With DFT-r2SCAN, we obtain for a (110)-oriented surface of yttrium hexaboride (YB6) (#221) (d_slab = 5.8 Å) a surface energy σ of 2.88 J/m².
Calculations on Mg4Au6InHg (P2/m) with r2SCAN+SOC (remark: doubtful: it includes the strain energy of another functional's geometry) yield a ΔHf of -0.44 eV/atom.
With DFT-r2SCAN, we obtain for a (010)-oriented surface of orthorhombic KCNS (d_slab = 6.6 Å) an average nearest-neighbor distance ⟨dNN⟩ of 1.688 Å, a film thickness t from the outermost nuclear positions of 5.576 Å and a minimum interatomic distance of 1.179 Å.
With DFT-r2SCAN, we obtain for potarite (PdHg) a K0 of 129 GPa.
Calculations on aluminum incorporated on the cobalt sublattice (Al_Co) in Sc4IrCo2 (#166) (substituted fraction x = 1/8) with DFT-r2SCAN yield a lattice constant a of 4.458 Å, a c lattice constant of 21.64 Å, an average distance from the dopant site to its 11 nearest neighbors of 2.903 Å and a volume change per atom of 2.244 %.
Calculations on a neutral phosphorus vacancy (V_P) (site 1 of 2) in ordered AlP0.4Sb0.6 (#160) (pure-element reservoirs, 70-atom supercell) with MACE-MPA-0 (machine-learned potential) yield a formation enthalpy of 2.67 eV.
With DFT-HSE06, we obtain for gallium incorporated on the indium sublattice (Ga_In) in Zr5InPb3 (#193) (substituted fraction x = 1/4) an electronic DOS in a window of about ±0.4 eV centered on the Fermi energy of 0.510 states/eV per atom.
With r2SCAN+rVV10, we obtain for a (100)-oriented surface of CaMgGa2Al (#119) (d_slab = 8.5 Å) a work function Φ of 3.89 eV.
With LC-ωPBE, we obtain for MgVO3 (#63) a theoretical gap between the highest occupied and lowest unoccupied levels of 10.00 eV and a largest local magnetic moment (spin contribution) of 0.768 Bohr magnetons.
Calculations on a neutral palladium vacancy (V_Pd) (12-fold site) in NpPd5Al2 (#69) (pure-element reservoirs, 32-atom supercell) with DFT-r2SCAN yield a formation enthalpy of 1.74 eV.
With optB88-vdW, we obtain for gold incorporated on the platinum sublattice (Au_Pt) (next to 3 Al and 5 Ru) in Ru3Pt4NiAl4 (#8) (substituted fraction x = 1/12) (remark: doubtful: it includes the strain energy of another functional's geometry) an energy of substitution of 0.82 eV.
Calculations on a neutral rhodium vacancy (V_Rh) (8-fold site) in Hf3Rh4In (#166) (calculated in a cell of 32 atoms) with DFT-r2SCAN yield a mean outward NN displacement Δr around the defect of -0.032 Å and a maximum host-atom displacement Δr_max of 0.056 Å.
Calculations on I substituting for Se (site 1 of 2) in Cu3PS2Se2 (Pmn21) (1 in 8) with DFT-PBEsol yield a net spin magnetisation per cell of 0.931 Bohr magnetons and a largest local magnetic moment (spin contribution) of 0.148 Bohr magnetons.
Calculations on a (001)-oriented surface of Fe2Pd6Ag (#12) (d_slab = 7.6 Å) with HSE12s (remark: doubtful: it includes the strain energy of another functional's geometry) yield a surface energy σ of 1.53 J/m².
Calculations on Li substituting for Ge in orthorhombic CuGeO3 (Pmma) (1 in 6) with DFT-HSE06 (remark: not the ground state) yield a theoretical widest band gap in the vicinity of the Fermi level of 1.682 eV, a theoretical gap between the highest occupied and lowest unoccupied levels of 0.892 eV, a net spin magnetisation per cell of 5 Bohr magnetons and a largest local magnetic moment (spin contribution) of 0.823 Bohr magnetons. Experiment gives undoped CuGeO3 (Pmma) an optical gap of 3.5 eV (roughly, at an unstated temperature, from the absorption edge).
Calculations on germanium incorporated on the aluminum sublattice (Ge_Al) in cuprous tetrachloroaluminate (CuAlCl4) (#82) (substituted fraction x = 1/5) with DFT-PBEsol (remark: doubtful) yield a lattice constant a of 5.524 Å.
Calculations on Li2TlMnBr6 (#2) with HSEsol yield a largest local magnetic moment (spin contribution) of 4.062 Bohr magnetons.
Calculations on hafnium incorporated on the lanthanum sublattice (Hf_La) in La3Pt3Bi4 (#220) (8.33% Hf-doped) with rev-vdW-DF2 yield an electronic DOS in a window of about ±0.4 eV centered on the Fermi energy of 0.740 states/eV per atom.
With DFT-r2SCAN, we obtain for N substituting for O (next to 1 Cd and 3 Zn) in Mg2CdZnO4 (P3m1) (1 in 16) a theoretical widest band gap in the vicinity of the Fermi level of 1.345 eV and a theoretical gap between the highest occupied and lowest unoccupied levels of 0.000 eV.
With PET-OMAD-S (machine-learned potential), we obtain for a neutral Y vacancy (site 2 of 2) in CaY2ZrP4 (P2/m) (32-atom cell, from the pure elements) a formation enthalpy of 7.15 eV.
Calculations on manganese incorporated on the titanium sublattice (Mn_Ti) in cubic titanous fluoride (substituted fraction x = 1/8) with DFT-r2SCAN yield a lattice constant a of 3.926 Å, an average distance from the dopant site to its 6 nearest neighbors of 2.059 Å and a volume change per atom of 1.196 %.
Calculations on a (100)-oriented surface of Pd3In (#59) (d_slab = 4.6 Å) with DFT-PBEsol yield an electronic DOS in a window of about ±0.2 eV centered on the Fermi energy of 0.656 states/eV per atom.
Calculations on a neutral aluminum antisite on the yttrium site (Al_Y) (17-fold site) in Y3Ru2Al9 (#71) (calculated in a cell of 28 atoms) with DFT-HSE06 (remark: doubtful: the average over energy may be far from the value at the Fermi level itself, and can even change the other way) yield an electronic DOS in a window of about ±0.4 eV centered on the Fermi energy of 0.304 states/eV per atom.
With r2SCAN+SOC, we obtain for palladium incorporated on the rhodium sublattice (Pd_Rh) (next to 4 Mg, 6 Rh and 4 Ti) in MgTi2Rh3 (#123) (substituted fraction x = 1/12) an electronic DOS in a window of about ±0.4 eV centered on the Fermi energy of 0.793 states/eV per atom.
With DFT-PBEsol, we obtain for boron incorporated on the carbon sublattice (B_C) in Si11C (#156) (substituted fraction x = 1/4) an energy of substitution of -1.15 eV.
With DFT-PBEsol, we obtain for CoCu2Al (#160) an electronic DOS in a window of about ±0.2 eV centered on the Fermi energy of 0.689 states/eV per atom, a mean carrier speed at the Fermi energy of 3.194 10⁵ m/s, a spin polarization P close to the Fermi level of -45.20 %, a G_VRH of 62.66 GPa, a Hill Young's modulus EH of 165.8 GPa and a C11 of 255.5 GPa.
With MS1, we obtain for chlorine incorporated on the oxygen sublattice (Cl_O) (site 3 of 5) in SrBiVO5 (#2) (substituted fraction x = 1/20) (remark: doubtful: it includes the strain energy of another functional's geometry) an energy of substitution of 2.55 eV.
With DFT-PBEsol, we obtain for a (100)-oriented surface of samarium oxide bromide (SmOBr) (#129) (d_slab = 5.8 Å) a work function Φ of 4.58 eV.
Calculations on indium incorporated on the magnesium sublattice (In_Mg) (next to 2 Ag, 6 Au and 6 Mg) in Mg3Au2Ag2 (#12) (substituted fraction x = 1/12) with DFT-PBEsol yield an energy of substitution of 0.58 eV.
Calculations on ordered PdNiSn0.75Ge0.25 (#8) with DFT-r2SCAN yield an average volume per atom of 15.2 Å³ per atom.
With DFT (LDA), we obtain for Ga substituting for Nb (12-fold site) in Nb5Te4 (I4/m) (1 in 25) an electronic DOS in a window of about ±0.4 eV centered on the Fermi energy of 0.495 states/eV per atom.
With DFT-HSE06, we obtain for a neutral zinc vacancy (V_Zn) (site 1 of 5) in Ca2NiZn7 (#115) (pure-element reservoirs, 30-atom supercell) (remark: doubtful: it includes the strain energy of another functional's geometry) a formation enthalpy of -0.21 eV.